- Ti7Pb (I4/mmm): PET-MAD-S 1.6 (machine-learned potential) elastic constant C44 54.25 GPa, Poisson's ratio (Hill average) 0.341
- Y3Tl (Pm-3m): PBEsol elastic constant C44 30.98 GPa, Poisson's ratio (Hill average) 0.277, longitudinal speed of sound in a polycrystal 3.522 km/s, transverse speed of sound in a polycrystal 1.957 km/s, elastic Debye temperature 215.3 K
- CsScTe2 (P63/mmc): SevenNet-0 (machine-learned potential) elastic constant C44 8.74 GPa, Poisson's ratio (Hill average) 0.306, longitudinal speed of sound in a polycrystal 2.688 km/s, transverse speed of sound in a polycrystal 1.420 km/s, elastic Debye temperature 141.8 K
- Ga2InAs2Sb (P3m1): PBEsol (remark: doubtful: differences from other cells or methods may come from unequal k-meshes, smearings or other settings) elastic constant C44 25.13 GPa
- Cu3Al (Pm-3m), using the Ni3Al cell parameters: PBEsol elastic constant C44 137.0 GPa, Poisson's ratio (Hill average) 0.357
- TiCo2Al (P4/mmm): r2SCAN (remark: doubtful: differences from other cells or methods may come from unequal k-meshes, smearings or other settings) elastic constant C44 107.9 GPa
- CoCu2 (P-3m1): EAM (force field) elastic constant C44 46.06 GPa, Poisson's ratio (Hill average) 0.316, longitudinal speed of sound in a polycrystal 4.835 km/s, transverse speed of sound in a polycrystal 2.506 km/s, elastic Debye temperature 368.9 K
- HfMgTi2Sb2 (I4mm): r2SCAN elastic constant C44 24.77 GPa, Poisson's ratio (Hill average) 0.323, longitudinal speed of sound in a polycrystal 4.445 km/s, transverse speed of sound in a polycrystal 2.275 km/s, elastic Debye temperature 274.8 K
- Ta4Nb2C3 (P3m1): PET-OMat-S (machine-learned potential) elastic constant C44 81.73 GPa, Poisson's ratio (Hill average) 0.298, longitudinal speed of sound in a polycrystal 5.424 km/s, transverse speed of sound in a polycrystal 2.909 km/s, elastic Debye temperature 400.7 K
- B2 ScCu (Pm-3m): r2SCAN elastic constant C44 50.61 GPa, Poisson's ratio (Hill average) 0.304, longitudinal speed of sound in a polycrystal 5.356 km/s, transverse speed of sound in a polycrystal 2.843 km/s, elastic Debye temperature 367.7 K
- LiCrTe2 (P-3m1): PBEsol elastic constant C44 28.70 GPa, largest spin moment on one atom 3.016 μB, Poisson's ratio (Hill average) 0.246, longitudinal speed of sound in a polycrystal 3.637 km/s, transverse speed of sound in a polycrystal 2.112 km/s, elastic Debye temperature 248.3 K [lab value: ordered moment 3.09 μB (for Cr, 1.8 K, neutron powder diffraction)]
- Lu2C (R-3m), on the lattice of Y2C: CHGNet 0.3.0 (machine-learned potential) elastic constant C44 3.59 GPa, Poisson's ratio (Hill average) 0.295, longitudinal speed of sound in a polycrystal 2.199 km/s, transverse speed of sound in a polycrystal 1.186 km/s, elastic Debye temperature 137.2 K
- BaRuGeO6 (P312): SevenNet-l3i5 (machine-learned potential) elastic constant C44 29.95 GPa, Poisson's ratio (Hill average) 0.332, longitudinal speed of sound in a polycrystal 4.946 km/s, transverse speed of sound in a polycrystal 2.479 km/s, elastic Debye temperature 337.2 K
- Ru5Ni2Ge4 (P3m1): MACE-MPA-0 (machine-learned potential) elastic constant C44 34.42 GPa, Poisson's ratio (Hill average) 0.415, longitudinal speed of sound in a polycrystal 5.238 km/s, transverse speed of sound in a polycrystal 1.998 km/s, elastic Debye temperature 279.1 K
- Sr3Bi2 (R-3): PET-MAD-S 1.6 (machine-learned potential) elastic constant C44 17.37 GPa, Poisson's ratio (Hill average) 0.223, longitudinal speed of sound in a polycrystal 2.962 km/s, transverse speed of sound in a polycrystal 1.769 km/s, elastic Debye temperature 169.5 K
- NaSrSbCl6 (P312), using the NaCaSbCl6 cell parameters: MACE-MPA-0+D3(BJ) (machine-learned potential) elastic constant C44 12.32 GPa, Poisson's ratio (Hill average) 0.343, longitudinal speed of sound in a polycrystal 3.631 km/s, transverse speed of sound in a polycrystal 1.774 km/s, elastic Debye temperature 196.4 K
- Lu2N (P63mc): PET-OMat-S (machine-learned potential) elastic constant C44 15.05 GPa, Poisson's ratio (Hill average) 0.310, longitudinal speed of sound in a polycrystal 3.479 km/s, transverse speed of sound in a polycrystal 1.825 km/s, elastic Debye temperature 227.5 K
- MgCd4S3Se2 (R3m): MACE-MPA-0 (machine-learned potential) elastic constant C44 12.06 GPa, Poisson's ratio (Hill average) 0.364, longitudinal speed of sound in a polycrystal 3.827 km/s, transverse speed of sound in a polycrystal 1.772 km/s, elastic Debye temperature 197.7 K
- Fr3HBr2 (P-3m1): PET-MAD-S 1.6+D3(BJ) (machine-learned potential) elastic constant C44 7.08 GPa, Poisson's ratio (Hill average) 0.299, longitudinal speed of sound in a polycrystal 1.858 km/s, transverse speed of sound in a polycrystal 0.995 km/s, elastic Debye temperature 95.13 K
- MnFe4Co2Pt (I4/mmm): MACE-MPA-0 (machine-learned potential) elastic constant C44 141.2 GPa, Poisson's ratio (Hill average) 0.386, longitudinal speed of sound in a polycrystal 4.982 km/s, transverse speed of sound in a polycrystal 2.144 km/s, elastic Debye temperature 311.3 K
- VNbMoMn (P4_2/mmc): SevenNet-l3i5 (machine-learned potential) elastic constant C44 40.85 GPa, Poisson's ratio (Hill average) 0.406, longitudinal speed of sound in a polycrystal 5.449 km/s, transverse speed of sound in a polycrystal 2.164 km/s, elastic Debye temperature 298.1 K
- B2 HfRu: WC elastic constant C44 86.64 GPa, Poisson's ratio (Hill average) 0.292, longitudinal speed of sound in a polycrystal 5.066 km/s, transverse speed of sound in a polycrystal 2.746 km/s, elastic Debye temperature 357.7 K
- Ti2CoPt2CuAl2 (P-4m2): PET-OMat-S (machine-learned potential) (remark: not the ground state) elastic constant C44 81.99 GPa, Poisson's ratio (Hill average) 0.414, longitudinal speed of sound in a polycrystal 4.635 km/s, transverse speed of sound in a polycrystal 1.778 km/s, elastic Debye temperature 246.9 K
- Ta3Co2Cu (P4/mmm): EAM (force field) (remark: doubtful: it relaxed to a cell whose proportions differ from the given one's by over 8%) elastic constant C44 122.0 GPa, Poisson's ratio (Hill average) 0.374, longitudinal speed of sound in a polycrystal 3.580 km/s, transverse speed of sound in a polycrystal 1.605 km/s, elastic Debye temperature 223.8 K
- BaScAl2O6 (R-3): MACE-MPA-0 (machine-learned potential) elastic constant C44 12.95 GPa, Poisson's ratio (Hill average) 0.346, longitudinal speed of sound in a polycrystal 5.940 km/s, transverse speed of sound in a polycrystal 2.885 km/s, elastic Debye temperature 391.1 K
- Fe8Al (I4/mmm): PET-OMat-S (machine-learned potential) elastic constant C44 107.8 GPa, Poisson's ratio (Hill average) 0.259, longitudinal speed of sound in a polycrystal 5.640 km/s, transverse speed of sound in a polycrystal 3.215 km/s, elastic Debye temperature 470.1 K
- Fe5B2Ga (I4/mcm): SevenNet-l3i5 (machine-learned potential) elastic constant C44 83.34 GPa, Poisson's ratio (Hill average) 0.310, longitudinal speed of sound in a polycrystal 5.559 km/s, transverse speed of sound in a polycrystal 2.915 km/s, elastic Debye temperature 444.4 K
- VAu2 (P6/mmm), on the lattice of NbAu2: r2SCAN (remark: doubtful) elastic constant C44 13.38 GPa, Poisson's ratio (Hill average) 0.391, longitudinal speed of sound in a polycrystal 3.204 km/s, transverse speed of sound in a polycrystal 1.355 km/s, elastic Debye temperature 176.6 K
- HfZr2Co9 (R-3m): MACE-MPA-0 (machine-learned potential) elastic constant C44 53.82 GPa, Poisson's ratio (Hill average) 0.352, longitudinal speed of sound in a polycrystal 5.264 km/s, transverse speed of sound in a polycrystal 2.515 km/s, elastic Debye temperature 355.1 K
- MnCo4Al5 (P4/mmm): SevenNet-0 (machine-learned potential) elastic constant C44 111.7 GPa, Poisson's ratio (Hill average) 0.317, longitudinal speed of sound in a polycrystal 6.901 km/s, transverse speed of sound in a polycrystal 3.573 km/s, elastic Debye temperature 521.4 K
- WSi4C5 (R3m): MACE-MPA-0 (machine-learned potential) elastic constant C44 110.9 GPa, Poisson's ratio (Hill average) 0.241, longitudinal speed of sound in a polycrystal 8.396 km/s, transverse speed of sound in a polycrystal 4.906 km/s, elastic Debye temperature 730.1 K
- VIr4Ge3 (I4/mmm): PET-OMat-S (machine-learned potential) elastic constant C44 14.13 GPa, Poisson's ratio (Hill average) 0.418